First-principles data

Ba2Ge2Te5 [Pna21] by r2SCAN+rVV10 => net spin moment 0.00 μ_B/atom
monoclinic SrCaCoN2(20-1) [C2/m] by r²SCAN => specific surface energy 0.55 J m-2
tetragonal Ag2GaBSe4 [I-4] by r2SCAN+rVV10 => formation energy per atom -0.32 eV atom⁻¹
orthorhombic Sc3AlC4 [Immm] by r²SCAN => K_0 172 GPa
hexagonal Sc2O2S [P63/mmc] by r2SCAN+rVV10 => K_0 154 GPa
chalcopyrite BeGeAs2, temperature: 300 by HSE06 => lattice thermal conductivity along the most conductive direction at 300 K from the Boltzmann transport equation with HSE06 50.98 W m⁻¹ K⁻¹, HSE06-BTE average κ_lat at 300 K with no isotope scattering 53.54 W m⁻¹ K⁻¹, proportion of heat-carrying phonon scattering due to 4-phonon interactions at 300 K (Peierls-Boltzmann equation, HSE06 hybrid functional) 5.8 %, cutoff MFP giving half of the total lattice thermal conductivity at 300 K by the BTE with the HSE06 hybrid functional 513.6 nm, κ_lat (a axis, 300 K, HSE06 BTE) 50.98 W m⁻¹ K⁻¹, lattice thermal conductivity κ_b at 300 K from HSE06 BTE calculations 50.98 W m⁻¹ K⁻¹
cubic Tl3NbSe4 [I-43m] by HSE06 with independent particles, at long wavelengths => static birefringence Δn (HSE06, IPA) 0.000, long-wavelength refractive index (HSE06-IPA) 2.80
orthorhombic Ta3WSe2S6 [Imm2] by r²SCAN => photon-energy span of the optically clear window above the lowest-lying plasmon mode 0.17 eV, energy width of the hyperbolic regime 0.32 eV, CIE 1976 a,b chroma 7, lightness L* 61, a* -2, b* value -6
chalcopyrite CdSiAs2 by HSEsol => net spin moment 0.00 μ_B/atom
olivine Fe2SiSe4 by r²SCAN (remark: without scattering by spins) => κ_L along a at 300 K (BTE, r2SCAN) 1.50 W m⁻¹ K⁻¹, lattice thermal cond. κ_latt ∥ b (T = 300 K, r2SCAN, Boltzmann eq.) 2.17 W m⁻¹ K⁻¹, c-axis lattice thermal conductivity at 300 K from the Boltzmann transport equation with r2SCAN 2.71 W m⁻¹ K⁻¹, lattice contribution to the thermal conductivity at 300 K (directional average, single isotope per element, r2SCAN + BTE) 2.16 W m⁻¹ K⁻¹, lattice contribution to the thermal conductivity at 300 K, maximized over direction (Boltzmann equation, r2SCAN functional) 2.71 W m⁻¹ K⁻¹
MoSi2-type FeAl2 by r²SCAN => V/N 12.7 Å³/atom
rhombohedral InSnTe2 [R-3m] by LDA => K_0 51 GPa
Ag2HgSiSe3S [Cm] by r2SCAN+rVV10 => elastic shear modulus 11 GPa, elastic modulus 31 GPa
trigonal Sm6MgGe2S14 [P3] by r²SCAN (remark: 4f moments left out) => net spin moment 0.00 μ_B/atom
orthorhombic LaIrIn2 [Cmcm] by r²SCAN => V/N 23.4 Å³/atom
InAl7N8 [Cm] by r2SCANh, of the electrons alone, at long wavelengths => n_max − n_min 0.042, refractive index (RI) 2.085
K2Al2Sb2O7 [P-3m1] by r2SCAN0 => net spin moment 0.00 μ_B/atom
trigonal Ba3FeTa2O9 [P-3m1] by r2SCAN+U => r2SCAN+U BTE phonon MFP at 50% thermal conductivity accumulation at 300 K 25.3 nm, Γ_4ph/Γ_total of heat-carrying phonons at 300 K (r2SCAN+U, BTE) 1.8 %, gain in phonon thermal conductivity at 300 K with a single isotope per element (r2SCAN with a Hubbard U) 0.3 %
CaTi3O7 [Pnma] by DD-r2SCANH => theoretical E_g 5.90 eV
monoclinic ScHf5N5 [C2/m] by r²SCAN => formation energy per atom -1.84 eV atom⁻¹
A15 V3Sb(321) by r²SCAN => specific surface energy 2.31 J m-2
tetragonal Sc4ZrN4 [I4/m] by PBEsol => formation energy per atom -1.84 eV atom⁻¹
B-site ordered inverse spinel NiFe2O4 [P4122], temperature: 300 by HSE06 (remark: without scattering by spins) => lattice thermal conductivity along the most conductive direction at 300 K from the Boltzmann transport equation with HSE06 26.34 W m⁻¹ K⁻¹, HSE06-BTE average κ_lat at 300 K with no isotope scattering 25.31 W m⁻¹ K⁻¹, κ_lat (a axis, 300 K, HSE06 BTE) 24.50 W m⁻¹ K⁻¹, lattice thermal conductivity κ_b at 300 K from HSE06 BTE calculations 24.50 W m⁻¹ K⁻¹, lattice thermal conductivity along the c axis at 300 K (BTE, HSE06) 26.34 W m⁻¹ K⁻¹ [experiment: NiFe2O4 (Fd-3m): thermal conductivity 12.3 W/(m K) (polycrystal, 93.3% dense, 300 K, laser flash diffusivity); NiFe2O4 (inverse spinel, Fd-3m): thermal conductivity 3.8 W/(m K) (298 K, approximate value)]
cubic La3MgN [Pm-3m] by r²SCAN => net spin moment 0.00 μ_B/atom
tetragonal SrMg4Sn2 [P42/mnm] by r2SCAN+rVV10 => V/N 26.0 Å³/atom
hexagonal LaCdTl [P63/mmc] by r²SCAN => V/N 28.3 Å³/atom
orthorhombic YZr4N6 [Cmcm] by r²SCAN => V/N 12.8 Å³/atom
tetragonal Li4Pd3 [I4/mmm], wavelength: 2480, thickness: 10 by r2SCAN, from the optical spectrum => plasma frequency of the conduction electrons 6.71 eV
monoclinic Ca2BiScO6 [P21/c] by r2SCAN+rVV10 => ρ_calc 5.61 g/cc, E_hull (compound itself excluded from the hull) -29 meV atom⁻¹, cohesive energy 5.58 eV atom⁻¹
monoclinic TlSeS(010) [C2] by r2SCAN+rVV10 (remark: perhaps lowered by a distortion) => specific surface energy 0.32 J m-2
CaAl2Si2-type BaMg2As2 by TASK => theoretical energy difference ΔE_g between the smallest direct and fundamental band gaps in TASK 0.70 eV
tetragonal Ba2HfO4 [I4/mmm] by r2SCAN+rVV10 => K_0 124 GPa